Simulation summary

Q: What does DFT (PBE) give for KNa (Pm-3m, no. 221)?
A: The bulk modulus is 5 GPa.

Task: estimate the PET-OMat-S (machine-learned potential) result for Mo2PtCu (P4mm, no. 99).
Answer: lowest q = 0 optical phonon frequency ν_opt (minus sign if imaginary) -44.64 1/cm

Task: estimate the PBE+D3 result for wurtzite BP.
Answer: calculated minimum vertical band gap 2.795 eV
In the lab, BP (F-43m) shows a smallest direct gap of 4.25 eV (film, photo- and electroreflectance).

Task: estimate the PET-OMat-S (machine-learned potential) result for Hf2VCN2 (P3m1, no. 156).
Answer: lowest q = 0 optical phonon frequency ν_opt (minus sign if imaginary) 95.26 1/cm

Task: estimate the r2SCAN meta-GGA result for NaTaN2 (R-3m, no. 166) (remark: doubtful).
Answer: directionally averaged hole effective mass (harmonic mean) 0.362 mₑ

Task: estimate the GW (G₀W₀@PBE) result for cubic diamond (C).
Answer: calculated bandgap 5.54 eV
In the lab, it shows a band gap of 5.47 eV (diamond).

Q: What does rigid-ion Morse (force field) give for rutile SnO2 (-3% equibiaxial strain in (001))?
A: The V/N is 11.5 Å³ per atom.
Measurements on unstrained SnO2 (P42/mnm) find a volume of 11.97 Å³/atom (diffraction).

Task: estimate the PBE+D3(BJ) result for Zn2SSe (P3m1, no. 156).
Answer: V/N 21.0 Å³ per atom

Q: What does DFT (PBEsol) give for AuCu3-type YIn3 (Pm-3m, no. 221) (at 8 GPa) (remark: doubtful)?
A: The average Fermi velocity is 6.683 10⁵ m/s.

Q: What does DFT (PBEsol) give for CsRb3F4 (Pm-3m)?
A: The bulk modulus is 28 GPa.

Q: What does DFT (PBE) give for Li2PdO2 (Immm, no. 71) (-1.5% [010] uniaxial strain)?
A: The E(ε) − E(0) is 0.945 meV per atom and the uniaxial normal stress (compression negative) is -1.886 GPa.

Task: estimate the r²SCAN0 result for half-Heusler ZrCoSb (F-43m, no. 216).
Answer: calculated bandgap 2.37 eV

Task: estimate the r2SCAN meta-GGA result for B2 CsBr.
Answer: V/N 40.4 Å³ per atom

Q: What does DFT (PBEsol) give for AlB2-type TaB2 (-3% equibiaxial strain in (11-20))?
A: The a is 3.033 Å, the cell length c is 3.183 Å, the density is 12.96 g/cm³, the average nearest-neighbor distance ⟨dNN⟩ is 1.934 Å, the shortest Ta–neighbor distance in the first coordination shell is 2.351 Å and the distance from Ta to its farthest first-shell neighbor is 2.398 Å.
Measurements on unstrained TaB2 (P6/mmm) find a density of 12.58 g/cm³. Measurements on unstrained TaB2 (hexagonal, P6/mmm) find a = 3.088, c = 3.226 Å.

Q: What does DFT (PBEsol) give for SnPb3Se4 (Pm-3m)?
A: The bulk modulus is 55 GPa.

Q: What does DFT-LDA give for Zn3STe2 (I-4m2)?
A: The conduction-band effective mass is 0.09 mₑ.

Task: estimate the DFT (PBEsol) result for CaMgO2 (P4/mmm, no. 123).
Answer: speed of sound (shear waves, polycrystal) 5.246 km/s and elastic Debye temperature θD 759.1 K

Q: What does r2SCAN meta-GGA give for AlB2-type NbB2 (P6/mmm) (-2% uniaxial strain along [11-20])?
A: The electrical resistivity at 300 K is 9.5 μΩ cm.
As measured, unstrained NbB2 (P6/mmm) has a resistivity of 12 μΩ cm (293 K).

Q: What does DFT (PBEsol) give for NiAl3 (P-6m2, no. 187) (remark: doubtful)?
A: The average Fermi velocity is 5.794 10⁵ m/s.

Task: estimate the DFT (PBEsol) result for B2NP (P-4m2) (-0.5% biaxial strain in the (001) plane).
Answer: bulk modulus 243 GPa

Task: estimate the DFT (PBEsol) result for TaNbC2 (P-6m2).
Answer: C13 146.1 GPa, C33 745.5 GPa, C44 66.75 GPa, free-carrier plasma energy averaged over all directions 5.400 eV, ωp (basal plane) 5.745 eV and unscreened plasma frequency along c 4.634 eV

Task: estimate the WC result for LiNbO2 (P63/mmc, no. 194) (-1.5% equibiaxial strain in (0001)).
Answer: calculated bandgap 1.76 eV

Task: estimate the DFT (PBE) result for TaWMoRu (F-43m, no. 216).
Answer: mean density of states in a window of roughly ±0.2 eV centred on EF 0.758 states/eV per atom and average Fermi velocity 4.009 10⁵ m/s

Q: What does DFT (PBEsol) give for ScInN2 (P4/nmm, no. 129)?
A: The elastic Debye temperature θD is 624.8 K.